tetragonal Sc2NiAg in #123 by PET-OMat-S (machine-learned potential) → formation energy -0.40 eV/atom
LiNbO3-type MgTiO3 in #161, under biaxial strain of +2% in the (10-10) plane by hybrid DFT (HSE06) → volume 10.4 Å³/atom; vs measured: unstrained MgTiO3 (R-3): volume 10.25 Å³/atom (diffraction)
rhombohedral Ca2Zn3Si in #166 by hybrid DFT (HSE06) → formation energy -0.24 eV/atom
triclinic SnC2N2S2 in #2 by r2SCAN+rVV10 → lattice constant b 5.678 Å, lattice constant c 10.24 Å, density 2.859 g/cm³, mean distance to the nearest neighbour 1.445 Å; vs measured: a = 4.879, b = 5.669, c = 10.184 Å (single crystal, 143 K, single-crystal X-ray diffraction, on the paper's own axes)